W7Ta [No. 115] by GFN1-xTB (tight binding) → volume 17.3 Å³ per atom
PtCdPb [No. 129] by SevenNet-l3i5 (machine-learned potential) → volume 24.8 Å³ per atom
rock-salt PbSe by GFN1-xTB (tight binding) → volume 26.0 Å³ per atom [experiment: volume 28.67 Å³/atom (298 K, diffraction)]
t-ZrO2 by MACE-MPA-0+D3(BJ) (machine-learned potential) → volume 11.5 Å³ per atom [experiment: volume 11.13 Å³/atom (diffraction)]
CoIr [No. 123] by PET-OMat-S (machine-learned potential) → volume 12.6 Å³ per atom
HfTiC [No. 65] by MACE-MPA-0 (machine-learned potential) → volume 14.6 Å³ per atom
BaSiGe [No. 109] by GGA-PBEsol → volume 26.1 Å³ per atom
FeCl2 [No. 166] by rev-vdW-DF2 → volume 20.3 Å³ per atom [experiment: volume 21.91 Å³/atom (diffraction)]
CaHgP [P-62m] by PET-OMAD-S (machine-learned potential) → volume 21.6 Å³ per atom
Te [No. 152] by PET-OMat-S+D3(BJ) (machine-learned potential) → volume 32.7 Å³ per atom [experiment: volume 33.77 Å³/atom (diffraction)]
In3GaP3As [No. 8] by GGA-PBE → volume 25.7 Å³ per atom
PtCu3 [No. 12] by GGA-PBEsol → volume 12.4 Å³ per atom